First-principles data

## wurtzite aluminum arsenide in P6₃mc, -1.2% uniaxial strain along [0001]
RS-DDH results
calculated bandgap: 2.3 eV
measured: unstrained AlAs (zincblende, F-43m): band gap 2.13 eV (300 K, indirect)

## rhombohedral Ag1 As1 Bi1 Li1 O6 in R3
DFT-LDA results
calculated bandgap: 0.0 eV

## rhombohedral Al1 C2 Cs1 O6 in R3̄
mBJ results
calculated bandgap: 6.9 eV

## monoclinic Br1 F1 Pb1 in P2₁/m
HSE results
calculated bandgap: 3.8 eV

## cubic Al1 F6 La1 in Fm3̄m
BLYP results
calculated bandgap: 6.3 eV

## CsNaH2 in R3m
B3LYP results
calculated bandgap: 4.0 eV

## zinc-blende InSb in F-43m, at 3 GPa
TASK results
calculated bandgap: 0.8 eV
measured: InSb (sphalerite, F-43m) at ambient pressure: band gap 0.17 eV (300 K, direct)

## Mg2SSe in R-3m
HSE results
calculated bandgap: 2.9 eV

## monoclinic Mg2 O5 Zn3 in Cm
r²SCAN0 results
calculated bandgap: 4.4 eV
measured: Zn0.6Mg0.4O (alloy, wurtzite, P63mc): optical gap 4.35 eV (film, 298 K, direct-gap plot, excitonic edge, barrier layer, optical transmittance)

## tetragonal cadmium tin arsenide in P4̄m2, +1.2% biaxial strain in the (001) plane
WC results
calculated bandgap: 0.0 eV
measured: unstrained CdSnAs2 (chalcopyrite, I-42d): band gap 0.26 eV (0 K)

## CrSi2-type tantalum digermanide, +2.25% shear strain between [0001] and [1-100]
HSE results
calculated bandgap: 0.0 eV
measured: unstrained TaGe2 (C40, P6222): band gap 0 eV (a metal, no gap)

## tetragonal Co2 Ni1 Pt1 in P4/mmm
HSE results
calculated bandgap: 0.0 eV

## tetragonal Bi3 O2 S3 in I4/mmm, +1.6% biaxial strain in the (001) plane
DSH results
calculated bandgap: 0.8 eV

## hexagonal Ge1 Ru2 in P6̄2m
HISS results
calculated bandgap: 0.0 eV

## orthorhombic Ca3 O1 Si1 in Imma, -3.6% uniaxial strain along [010], other dimensions held
ωB97X results
calculated bandgap: 3.8 eV
measured: unstrained Ca3 O1 Si1 (Imma): band gap 0.87 eV (powder, diffuse reflectance)

## orthorhombic molybdenum monoarsenide in Cmcm
HSE results
calculated bandgap: 0.0 eV